{"formula": "C14 Laves phase ScTc2", "sg": "P63/mmc", "case": "(10-10) surface, 9.0 Å film", "xc": "GGA-PBEsol", "WF [eV]": 3.67}
{"formula": "Pb5SSe2Te2", "sg": "Imm2", "case": "(100) surface, 8.8 Å film", "xc": "SG4", "E_vac − E_CBM [eV]": 3.66}
{"formula": "Cd3Se4Zn", "sg": "P-43m, No. 215", "case": "neutral Zn-on-Cd antisite, 32-atom cell, from the pure elements", "xc": "PET-OMAD-S (machine-learned potential)", "energy of formation [eV]": -0.14}
{"formula": "CaSnZn", "sg": "F-43m, No. 216", "xc": "PET-MAD-S 1.6 (machine-learned potential)", "volume [Å^3/atom]": 24.6, "expt.": "CaSnZn (P63mc): volume = 23.86 Å³/atom (diffraction)"}
{"formula": "Ca5MgSTe5", "sg": "Cm, No. 8", "xc": "GGA-PBEsol", "hole conductivity effective mass (directional harmonic mean) [m_0]": 0.368, "Ca5MgS6–Ca5MgTe6 mixing energy (C2/m endmembers as reference) [meV per atom]": 30.25}
{"formula": "HfMg3Sc4", "sg": "P4/mmm, No. 123", "case": "(110) slab, 11.4 Å film", "xc": "r²SCAN+SOC", "remark": "doubtful: it includes the strain energy of another functional's geometry", "E_surf [J/m²]": 1.24}
{"formula": "CoHf5Zn4", "sg": "P4/mmm, No. 123", "case": "(110) slab, 6.8 Å film", "xc": "GGA-PBEsol", "WF [eV]": 4.34}
{"formula": "MoGeO4", "sg": "I41md", "case": "(110) surface, 4.5 Å film", "xc": "DFT-LDA", "magnetization M [Bohr magnetons per atom]": 0.00}
{"formula": "C4Ta3Ti", "sg": "I4/mmm, No. 139", "case": "(100) slab, 6.6 Å film", "xc": "GGA-PBEsol", "E_surf [J/m²]": 1.79}
{"formula": "AlCrFeHf", "sg": "F-43m, No. 216", "case": "Os dopant on a Fe site, 1 in 8", "xc": "GGA-PBEsol", "substitutional energy [eV]": -0.33}
{"formula": "Ti6PdBi", "sg": "Pm-3", "case": "neutral Bi vacancy, 32-atom cell, from the pure elements", "xc": "GGA-PBEsol", "energy of formation [eV]": 3.44}
{"formula": "3R graphite (C)", "case": "substitutional Cl impurity, 1 in 50", "xc": "r²SCAN", "remark": "doubtful: it includes the strain energy of another functional's geometry", "substitutional energy [eV]": 8.55}